Simulation summary

Within r2SCAN+rVV10, trigonal RbBeCl3 (space group P31, trigonal) is found to have a volume per atom of 24.7 Å^3/atom.
Within r2SCAN+rVV10, tetragonal NdSbTe (space group P4/nmm, tetragonal) is found to have a calculated density of 7.31 g cm⁻³, an energy relative to the most stable decomposition products of -97 meV atom⁻¹ and a DOS at E_F of 0.22 per eV per atom.
trigonal TlAlAs2O6 (space group P-3, trigonal) was studied in r2SCAN+rVV10, where its bulk modulus B_0 equals 48 GPa.
Within r2SCAN+rVV10, orthorhombic Ba2CdSb2 (space group Ibam, orthorhombic) is found to have a volume per atom of 37.6 Å^3/atom.
Within r2SCAN0, tetragonal Ba2CaF6 (space group I4/mmm, tetragonal) is found to have a theoretical E_gap of 9.57 eV.
hexagonal YRhAs (space group P-62m, hexagonal) was studied in GGA-PBE, where its net spin moment equals 0.00 μB per atom.
Within r2SCAN+rVV10, orthorhombic Tl2Pt3Se4 (space group Fmmm, orthorhombic) is found to have a volume per atom of 24.2 Å^3/atom.
hexagonal NaNbSe2 (space group P63/mmc, hexagonal) was studied in r²SCAN, where its volume per atom equals 20.4 Å^3/atom. In experiments on NaNbSe2 (P63/mmc), the volume is 20.10 Å³/atom (diffraction).
monoclinic Pb2(C2O4)F2 (space group C2/m, monoclinic) was studied in r2SCAN+rVV10, where its net spin moment equals 0.00 μB per atom.
Within r²SCAN, orthorhombic Cs4Ag2F13 (space group Cmmm, orthorhombic) is found to have a volume per atom of 19.7 Å^3/atom.
Within r²SCAN, TaNiIr (space group P21/m) is found to have a net spin moment of 0.00 μB per atom.
Within GGA-PBE, La3TiSb5 (space group P63/mcm) is found to have a net spin moment of 0.00 μB per atom.
Within r2SCAN+rVV10, monoclinic NaCuF4 (space group P21, monoclinic) is found to have a calculated density of 3.84 g cm⁻³ and an energy of cohesion of 3.66 eV atom⁻¹.
antifluorite K2ReCl6 (space group Fm-3m) was studied in r2SCAN+rVV10, where its calculated density equals 3.45 g cm⁻³, its energy relative to the most stable decomposition products equals -119 meV atom⁻¹ and its energy of cohesion equals 3.60 eV atom⁻¹. In experiments on it, the density is 3.34 g/cm³ (298 K).
Gd3MgRu2 (space group P4/mmm) was studied in r²SCAN, where its net spin moment equals 3.60 μB per atom.
Within r²SCAN, tetragonal Ca2HgAs2 (space group I4/mmm, tetragonal) is found to have a volume per atom of 29.5 Å^3/atom.
Within rev-vdW-DF2, rhombohedral Au3PSe (space group R3m, rhombohedral) is found to have a calculated density of 10.84 g cm⁻³, an energy relative to the most stable decomposition products of 2 meV atom⁻¹ and a DOS at E_F of 0.13 per eV per atom.
AgCd (space group I4/mcm) was studied in r²SCAN, where its E_f equals -0.01 eV atom⁻¹. Measurements on AgCd (Pm-3m) find a formation enthalpy of -18 kJ/mol.
Within r²SCAN, RuReCl6 (space group P-31m) is found to have a volume per atom of 25.5 Å^3/atom.
Within r2SCAN+rVV10, tetragonal CsMgBi (space group P4/nmm, tetragonal) is found to have a volume per atom of 37.5 Å^3/atom.
tetragonal SrAl2Se4 (space group I-4, tetragonal) was studied in GGA-PBE, where its theoretical E_gap equals 2.92 eV.
hexagonal calcium fluoroberyllate (space group P6422, hexagonal) was studied in GGA-PBE, where its calculated density equals 2.34 g cm⁻³, its energy relative to the most stable decomposition products equals -2 meV atom⁻¹ and its energy of cohesion equals 5.30 eV atom⁻¹.
orthorhombic Y2Co3 (space group Cmce, orthorhombic) was studied in GGA-PBE, where its E_f equals -0.20 eV atom⁻¹.
Within r2SCAN+rVV10, Pa3TiSb5 (space group P63/mcm) is found to have a net spin moment of 0.52 μB per atom.
Within r²SCAN, NdRuSi (space group P4/nmm) is found to have a volume per atom of 20.6 Å^3/atom. In the lab, it shows a volume of 19.98 Å³/atom (diffraction).
Within r²SCAN, CsNaSn2 (space group I41/acd) is found to have a net spin moment of 0.00 μB per atom.
Within r²SCAN, WOs (space group P4/mmm) is found to have an E_f of 0.10 eV atom⁻¹.
Within r2SCAN+U, trigonal MnFeF5 (space group P321, trigonal) is found to have a calculated density of 2.79 g cm⁻³ and an energy relative to the most stable decomposition products of 91 meV atom⁻¹.
ScBe5 (space group P6/mmm) was studied in r²SCAN, where its calculated density equals 2.39 g cm⁻³, its energy relative to the most stable decomposition products equals -36 meV atom⁻¹, its energy of cohesion equals 4.05 eV atom⁻¹ and its DOS at E_F equals 0.24 per eV per atom. Experimentally, ScBe5 (P6/mmm) has a density of 2.381 g/cm³ (X-ray density).
Within r²SCAN, monoclinic LiY2NiO6 (space group P21/c, monoclinic) is found to have a calculated density of 5.40 g cm⁻³, an energy relative to the most stable decomposition products of 77 meV atom⁻¹, an energy of cohesion of 5.66 eV atom⁻¹ and a DOS at E_F of 0.65 per eV per atom.
monoclinic barium tellurite (space group P21/m, monoclinic) was studied in r2SCANh, where its E_f equals -2.09 eV atom⁻¹.
Within r²SCAN, triclinic CaV5O11 (space group P-1, triclinic) is found to have a net spin moment of 0.00 μB per atom.